Simulation summary

We ran PBE on Pt2Ni2GeSi3 (P4mm) (+1% biaxial strain in the (001) plane) and found that its lattice constant a is 3.392 Å, its lattice constant c is 9.753 Å, its density is 9.833 g/cm³, its mean distance to the nearest neighbour is 2.341 Å, its shortest distance from Pt to its first shell of neighbours is 2.395 Å and its longest distance from Pt to its first shell of neighbours is 2.983 Å.
When Tl2In2V2O7 (P-3m1) is calculated with PBE+U, the lattice constant a is 6.001 Å and the lattice constant c is 7.922 Å.
We ran PBE+U on MgYV2O6 (P2_1) and found that its lattice constant a is 5.255 Å, its lattice constant b is 5.463 Å, its lattice constant c is 7.613 Å and its β of the conventional cell is 90.20 °.
When ZrTiN2 (R-3m) (+0.8% biaxial strain in the (0001) plane) is calculated with PBE, the lattice constant a is 3.162 Å, the lattice constant c is 30.46 Å, the density is 6.314 g/cm³, the mean distance to the nearest neighbour is 2.211 Å, the shortest distance from Zr to its first shell of neighbours is 2.269 Å and the longest distance from Zr to its first shell of neighbours is 2.275 Å.
When Fe3Co3S8 (R-3m) (ε_biax = -1.5% in the (0001) plane) is calculated with PBE, the lattice constant a is 6.414 Å, the lattice constant c is 16.88 Å, the density is 4.977 g/cm³, the mean distance to the nearest neighbour is 2.153 Å, the shortest distance from S to its first shell of neighbours is 2.105 Å and the longest distance from S to its first shell of neighbours is 2.289 Å.
We ran rev-vdW-DF2 on ScGe2SbTe5 (P3m1) and found that its lattice constant a is 4.214 Å, its lattice constant c is 17.07 Å, its density is 6.011 g/cm³ and its mean distance to the nearest neighbour is 2.931 Å.
When Y6V6P17 (Fmm2) is calculated with PBE, the lattice constant a is 13.37 Å, the lattice constant b is 14.86 Å and the lattice constant c is 10.94 Å.
When BaSr7Zn4S12 (Pm) is calculated with PBE, the lattice constant a is 8.576 Å, the lattice constant b is 4.105 Å, the lattice constant c is 16.68 Å, the density is 3.949 g/cm³, the mean distance to the nearest neighbour is 2.581 Å and the β of the conventional cell is 90.06 °.
We ran PBEsol on zinc metastannate (R32) (5 GPa) and found that its lattice constant a is 5.237 Å, its lattice constant c is 14.05 Å, its density is 6.929 g/cm³, its mean distance to the nearest neighbour is 2.016 Å, its shortest distance from O to its first shell of neighbours is 2.005 Å and its longest distance from O to its first shell of neighbours is 2.242 Å.
We ran PBE+D3(BJ) on Ta2NbSe2Te4 (Cm) (uniaxially strained by +0.75% along [001]) and found that its lattice constant a is 14.11 Å, its lattice constant b is 3.523 Å, its lattice constant c is 9.054 Å, its density is 8.777 g/cm³, its mean distance to the nearest neighbour is 2.642 Å and its shortest distance from Nb to its first shell of neighbours is 2.555 Å.
When VAl3O6 (R3) (ε_biax = -3% in the (0001) plane) is calculated with PBE, the lattice constant a is 4.746 Å, the lattice constant c is 13.59 Å, the density is 4.282 g/cm³, the mean distance to the nearest neighbour is 1.861 Å, the shortest distance from Al to its first shell of neighbours is 1.836 Å and the longest distance from Al to its first shell of neighbours is 1.995 Å.
When Ba2SeS (P4/mmm) (+2.4% biaxial strain in the (001) plane) is calculated with PBEsol, the lattice constant a is 4.678 Å, the lattice constant c is 6.417 Å, the density is 4.560 g/cm³, the mean distance to the nearest neighbour is 3.209 Å, the shortest distance from S to its first shell of neighbours is 3.209 Å and the longest distance from S to its first shell of neighbours is 3.308 Å.
We ran PBEsol on PbGe (F-43m) (uniaxially strained by +0.8% along [111]) and found that its lattice constant a is 6.319 Å, its density is 7.368 g/cm³, its mean distance to the nearest neighbour is 2.734 Å, its shortest distance from Ge to its first shell of neighbours is 2.734 Å, its longest distance from Ge to its first shell of neighbours is 2.742 Å and its mean transverse strain is -0.170 %.
As measured, H2PbFe2As2O10 (C2/m) has a = 9.066, b = 6.286, c = 7.564 Å (X-ray structure refinement, on the paper's own axes). As measured, unstrained H2PbFe2As2O10 (carminite, Cccm) has a density of 5.46 g/cm³ (X-ray density from cell). We ran PBE on H2PbFe2As2O10 (C2/m) (-1% biaxial strain in the (100) plane) and found that its lattice constant a is 9.391 Å, its lattice constant b is 6.193 Å, its lattice constant c is 7.650 Å, its density is 5.182 g/cm³, its mean distance to the nearest neighbour is 1.629 Å and its shortest distance from As to its first shell of neighbours is 1.690 Å.
When PtCu3Al8 (C222) (ε_biax = +0.75% in the (001) plane) is calculated with PBEsol, the lattice constant a is 4.944 Å, the lattice constant b is 8.546 Å, the lattice constant c is 8.529 Å, the density is 5.543 g/cm³, the mean distance to the nearest neighbour is 2.541 Å and the shortest distance from Pt to its first shell of neighbours is 2.472 Å.
We ran PBE on MgHfAgTl (F-43m) and found that its lattice constant a is 6.952 Å, its density is 10.18 g/cm³ and its mean distance to the nearest neighbour is 3.010 Å.